Simulation summary

1. KTlRb2H4 (space group Cmmm): r2SCAN theoretical band gap 1.6 eV
2. GaSc2Y2N5 (space group Immm): r2SCAN theoretical band gap 0.9 eV
3. Ti4Al3 (space group I4/mmm): HSE12s theoretical band gap 0.0 eV
4. Ga7P2As4Sb (space group R3m): AM05 theoretical band gap 0.0 eV
5. MgSnBr6 (space group R-3), +3% biaxial strain in the (0001) plane: evGW@r2SCAN theoretical band gap 3.5 eV
6. Bi2MgO6 (space group C2/m): HSE06 theoretical band gap 1.6 eV [measured: Bi2MgO6 (trirutile, P42/mnm): band gap 1.66 eV (powder, UV-Vis diffuse reflectance)]
7. Zn5Be3S7Se (space group P3m1): HLE16 theoretical band gap 3.3 eV
8. BiIn2LaTe4 (space group P2/m), +2.4% biaxial strain in the (001) plane: PBEsol theoretical band gap 0.0 eV